La$_5$ZnI$_4$ (I4/m, no. 87) by r²SCAN+rVV10 -> B$_0$ 47 GPa
Co$_5$Ir (C2/m, no. 12) by r²SCAN -> B$_0$ 215 GPa
TiP$_2$ (Pnma, no. 62) by r²SCAN -> B$_0$ 137 GPa
cubic Cu6DyO8Cl (Fm-3m) by r²SCAN -> B$_0$ 159 GPa
La$_3$AsO (Pm$\bar{3}$m, no. 221) by r²SCAN+rVV10 -> B$_0$ 85 GPa
Ba$_6$Bi$_3$O (Cmc2$_1$, no. 36) by r²SCAN+rVV10 -> B$_0$ 23 GPa
beta-As2Te3 (R-3m) by r²SCAN+D4 -> B$_0$ 31 GPa; vs experimental value: bulk modulus 37 GPa (295 K, synchrotron powder XRD in a diamond anvil cell)
BaSnP (P4/nmm, no. 129) by r²SCAN -> B$_0$ 38 GPa
MgSn2As2 (Cmc21) by r²SCAN+rVV10 -> B$_0$ 38 GPa
CaAlGe$_2$ (P$\bar{3}$m1, no. 164) by r²SCAN -> B$_0$ 60 GPa
Ra$_3$Si$_6$O$_9$N$_4$ (P3, no. 143) by r²SCAN -> B$_0$ 94 GPa
CaVF$_5$ (C2/c, no. 15) by r²SCAN -> B$_0$ 81 GPa
Mg$_2$InAsN$_4$ (Pmn2$_1$, no. 31) by r²SCAN -> B$_0$ 143 GPa
Ta3SBr7 (Cm) by r²SCAN+rVV10 -> B$_0$ 35 GPa
CuGaI$_4$ (I$\bar{4}$, no. 82) by r²SCAN -> B$_0$ 9 GPa
MoCr$_3$ (Cmcm, no. 63) by LDA -> B$_0$ 293 GPa